r2SCAN+rVV10 gives the (010) surface of Pb3SSe2 (space group Immm) (9.1 Å film) (remark: doubtful: it includes the strain energy of another functional's geometry) a surface energy of 0.4 J/m².

GGA-PBEsol predicts that Ga<sub>5</sub>In<sub>2</sub>P<sub>7</sub> (space group Imm2) has a shear modulus (Hill average) of 45.41 GPa, a Young's modulus (Hill average) of 114.2 GPa, a Poisson's ratio (Hill average) of 0.257 and a Vickers hardness (empirical estimate) of 6.857 GPa.

MACE-MPA-0 (machine-learned potential) predicts that arsenic replacing tellurium (As<sub>Te</sub>) (site 5 of 6) in ZnHg<sub>2</sub>Te<sub>3</sub> (space group P1) (1/12 substitution) has a substitution energy of 0.7 eV.

RPBE gives the (110) surface of Ni2MnIn (space group Fm-3m) (4.2 Å film) a density of states within about 0.2 eV of the Fermi level of 0.663 states/eV per atom, a spin polarisation near the Fermi level of -14.31 % and a largest spin moment on one atom of 3.912 μB.

PBE+D3(BJ) predicts that Mg6SSe2Te3 (space group Cm) has a volume of 29 Å³ per atom.

PBE+D3(BJ) gives Sr2CaMgF8 (space group I4/mmm) a volume of 14 Å³ per atom.

GGA-PBEsol gives oxygen replacing nitrogen (O<sub>N</sub>) (site 2 of 4) in Ti<sub>8</sub>N<sub>5</sub> (space group P-4m2) (1/10 substitution) a density of states within about 0.4 eV of the Fermi level of 0.575 states/eV per atom.

r²SCAN gives GaIn<sub>5</sub>AsN<sub>5</sub> (space group Cm) (remark: doubtful: it includes the strain energy of another functional's geometry) an energy of mixing from In5GaAs6 and In5GaN6 in the Cm structure of 119.7 meV/atom.

HSE06@PBE gives rutile-type silica a calculated band gap of 7.2 eV. In the lab, it shows an optical gap of 8.75 eV (single crystal, 290 K, optical absorption threshold).

GGA-PBE gives titanium orthosilicate(010) (space group Cmmm) (6.4 Å thin film) an electron affinity of 6.3 eV.

GGA-PBEsol predicts that Na2NiAlF7 (space group Imma) has a largest spin moment on one atom of 1.649 μB. Experimentally, Na2NiAlF7 (phase not stated) has an ordered moment of 1.1 μB (for Ni, 4.2 K, neutron diffraction).

GGA-PBE gives a neutral molybdenum-on-tellurium antisite (Mo<sub>Te</sub>) (next to 3 Re) in Re<sub>3</sub>MoS<sub>4</sub>Te<sub>4</sub> (space group R3m) (48-atom supercell, elemental reference states) (remark: doubtful: it includes the strain energy of another functional's geometry) a defect formation energy of 3.2 eV.